When BaAlSn3 (space group Cm) is calculated with r²SCAN, the formation energy per atom is -0.42 eV atom⁻¹.
We ran r²SCAN on Cr8GaGe3C4 (space group Pmm2) and found that its formation energy per atom is -0.06 eV atom⁻¹.
When HeRb2K2ZrPo4 (space group I4_1/acd) (spin polarisation off) is calculated with r²SCAN, the formation energy per atom is -0.88 eV atom⁻¹.
When InGeTe (space group R-3m) is calculated with r2SCAN+rVV10, the formation energy per atom is -0.25 eV atom⁻¹.
When Fe3Co4Zn (space group P4/mbm) is calculated with r²SCAN, the formation energy per atom is -0.15 eV atom⁻¹.
When Ta2O3 (space group P4/m) is calculated with r2SCAN+rVV10, the formation energy per atom is -2.57 eV atom⁻¹.
When ZrTiO4 (space group P21/c) is calculated with r²SCAN, the formation energy per atom is -3.50 eV atom⁻¹. As measured, ZrTiO4 (alloy, Pbcn) has a formation enthalpy of -2024 kJ/mol, or -3.496 eV/atom (298.15 K, oxide-melt solution calorimetry).
When La2ScAs (space group I4/mmm) is calculated with r²SCAN, the formation energy per atom is -0.87 eV atom⁻¹.